formula	space group	system	method	result	measured
WCr2PtC	P4/mmm	+1% biaxial strain in the (001) plane	DFT (r2SCAN)	a-axis lattice constant 3.983 Å; unit-cell edge length c 4.066 Å; mass per unit volume 12.74 g/cm^3; average distance from each atom to its closest neighbor 2.165 Å; shortest center-to-vertex distance in the C coordination polyhedron 1.991 Å; longest center-to-vertex distance in the C coordination polyhedron 2.033 Å	-
rhombohedral Pb2Sn2MgS5	R3m, no. 160	pressurized to 8 GPa	DFT (r2SCAN)	a-axis lattice constant 3.908 Å; unit-cell edge length c 49.05 Å; mass per unit volume 6.423 g/cm^3; average distance from each atom to its closest neighbor 2.747 Å; shortest center-to-vertex distance in the S coordination polyhedron 2.598 Å; longest center-to-vertex distance in the S coordination polyhedron 2.901 Å	-
C5H4N2O3Se2	P-1	at 2 GPa	HSE06+D3	a-axis lattice constant 5.835 Å; b lattice parameter 7.322 Å; unit-cell edge length c 8.880 Å; mass per unit volume 2.857 g/cm^3; average distance from each atom to its closest neighbor 1.247 Å; average Se-site bond length (2 nearest neighbors) 1.883 Å	-
orthorhombic Sc2PdAuGa4	Amm2, no. 38	-	DFT (r2SCAN)	a-axis lattice constant 6.469 Å; b lattice parameter 4.289 Å; unit-cell edge length c 9.890 Å; mass per unit volume 8.135 g/cm^3; average distance from each atom to its closest neighbor 2.622 Å	-
monoclinic Fe2Co5Ni5	C2/m, no. 12	-	DFT-PBEsol	a-axis lattice constant 10.39 Å; b lattice parameter 3.508 Å; unit-cell edge length c 7.741 Å; mass per unit volume 9.199 g/cm^3; average distance from each atom to its closest neighbor 2.430 Å; angle between the a and c axes of the conventional cell 116.4 °	-
orthorhombic ordered Ga0.625Al0.375P	Amm2, no. 38	-2% uniaxial deformation along [001]	hybrid DFT (HSE06)	a-axis lattice constant 3.889 Å; b lattice parameter 15.56 Å; unit-cell edge length c 10.71 Å; mass per unit volume 3.472 g/cm^3; average distance from each atom to its closest neighbor 2.359 Å; shortest center-to-vertex distance in the Ga coordination polyhedron 2.360 Å	-
orthorhombic ZrNiBi	Cmcm, no. 63	-	r2SCAN+D3(BJ)	a-axis lattice constant 3.264 Å; b lattice parameter 19.76 Å; unit-cell edge length c 4.025 Å; mass per unit volume 9.185 g/cm^3; average distance from each atom to its closest neighbor 2.610 Å	-
tetragonal CaLaSe2	P4/mmm, no. 123	under biaxial strain of +1.5% in the (001) plane	DFT (r2SCAN)	a-axis lattice constant 4.329 Å; unit-cell edge length c 6.019 Å; mass per unit volume 4.960 g/cm^3; average distance from each atom to its closest neighbor 3.010 Å; shortest center-to-vertex distance in the Ca coordination polyhedron 3.010 Å; longest center-to-vertex distance in the Ca coordination polyhedron 3.061 Å	-
orthorhombic MoSi3C4	Pmm2, no. 25	atomic ordering with Pm symmetry	DFT (r2SCAN)	a-axis lattice constant 3.052 Å; b lattice parameter 6.365 Å; unit-cell edge length c 4.532 Å; mass per unit volume 4.305 g/cm^3; average distance from each atom to its closest neighbor 1.895 Å	-
orthorhombic V2MoO8	Cmm2, no. 35	-	DFT (r2SCAN)	a-axis lattice constant 3.656 Å; b lattice parameter 19.21 Å; unit-cell edge length c 4.070 Å; mass per unit volume 3.785 g/cm^3; average distance from each atom to its closest neighbor 1.729 Å	a = 3.62, b = 19.4, c = 4.13 Å (diffraction, on the paper's own axes)
trigonal Hg5ZnS2Te4	P3m1, no. 156	-	DFT (r2SCAN)	a-axis lattice constant 4.447 Å; unit-cell edge length c 21.80 Å; mass per unit volume 7.308 g/cm^3; average distance from each atom to its closest neighbor 2.647 Å; shortest center-to-vertex distance in the Hg coordination polyhedron 2.542 Å; longest center-to-vertex distance in the Hg coordination polyhedron 2.832 Å	-
monoclinic Cu2SiTe3	Cc, no. 9	-	DFT (r2SCAN)	a-axis lattice constant 7.227 Å; b lattice parameter 12.60 Å; unit-cell edge length c 7.245 Å; mass per unit volume 5.729 g/cm^3; average distance from each atom to its closest neighbor 2.539 Å; angle between the a and c axes of the conventional cell 109.0 °	Cu2SiTe3 (cubic): density 5.47 g/cm³ (possibly tetragonal)